DFT results

Q: What does DFT (PBEsol) give for orthorhombic NaLiCr2F8 (space group Immm)?
A: The volume is 11.8 Å³ per atom.

As measured, NbN (P-6m2) at ambient pressure has a volume of 10.44 Å³/atom (diffraction).
Task: estimate the DFT (r2SCAN) result for WC-type niobium nitride (under an applied pressure of 2.5 GPa).
Answer: volume 10.8 Å³ per atom